Simulation summary

Formula & Symmetry & Case & Theory & Remark & Result & experiment \\
\hline
ZrHfN & Pmn2$_1$ & - & MACE-MPA-0 (machine-learned potential) & - & shear modulus (Hill average) 86.12 GPa; Young's modulus (Hill average) 222.1 GPa; Poisson's ratio (Hill average) 0.289; longitudinal speed of sound in a polycrystal 5.403 km/s; transverse speed of sound in a polycrystal 2.941 km/s; elastic Debye temperature 389.5 K & - \\
HfWAlC & P$\bar{6}$m2 & under 8 GPa pressure & DFT-PBE & - & density of states within about 0.2 eV of the Fermi level 0.535 states/eV per atom & - \\
Y$_2$PF$_3$ & Cmmm & under 4 GPa pressure & DFT-r2SCAN & doubtful: two programs disagree under PBEsol & lowest optical phonon at the zone centre (negative if imaginary) -75.79 cm⁻¹ & - \\
CeLaCo2Si2 & P4mm & +1% biaxial strain in the (001) plane & DFT-r2SCAN & doubtful & density of states within about 0.2 eV of the Fermi level 0.684 states/eV per atom; spin polarisation near the Fermi level -22.28 %; largest spin moment on one atom 0.867 μB & - \\
Na$_2$Sn$_2$O$_3$ & R$\bar{3}$m & - & DFT-PBE & - & lowest optical phonon at the zone centre (negative if imaginary) -140.9 cm⁻¹; mean electronic relative permittivity 5.352; long-wavelength refractive index (mean over directions) 2.313 & - \\
MgZnSeTe & P3m1 & - & DFT-PBEsol & - & energy of formation -0.8 eV per atom & - \\
B2 AgMg & Pm-3m & - & PET-OMAD-S (machine-learned potential) & - & bulk modulus 67 GPa & bulk modulus = 64.8 GPa (beta', single crystal, 350 K, from single-crystal elastic constants) \\
PbSe (lead selenide) & Fm$\bar{3}$m & under 4 GPa pressure & DFT-PBE & - & bulk modulus 64 GPa & PbSe (Fm-3m) at ambient pressure: bulk modulus = 54.1 GPa \\
TiVI6 & P-31m & +1% uniaxial strain along [0001], other dimensions held & DFT (LDA) & - & net moment 0.3 μB per atom & - \\
Sr$_2$ZrSnS$_6$ & P$\bar{3}$m1 & - & MACE-MPA-0 (machine-learned potential) & - & volume 26 Å³ per atom & - \\
calcite-type strontium carbonate & - & -3% uniaxial strain parallel to [1$\bar{1}$00] & SCAN & - & calculated smallest direct gap 5.359 eV & - \\
ZrPt3Se5Te3 & P3m1 & +2% biaxial strain in the (0001) plane & DFT-PBE & - & calculated band gap 0.0 eV & - \\
SrCdZnAs$_2$ & P3m1 & - & SevenNet-l3i5 (machine-learned potential) & without LO-TO splitting & top optical phonon 168 cm⁻¹ & - \\
In$_4$C$_3$ & R$\bar{3}$m & - & AM05 & - & volume 17 Å³ per atom & - \\
CoNiCu & Imm2 & - & DFT-PBEsol & - & density of states within about 0.2 eV of the Fermi level 1.186 states/eV per atom; mean Fermi velocity 2.307 10⁵ m/s; spin polarisation near the Fermi level -74.02 %; largest spin moment on one atom 1.645 μB & - \\
AgCrTe2 & R3m & +3% biaxial strain in the (0001) plane & DFT (LDA) & - & net moment 0.8 μB per atom & - \\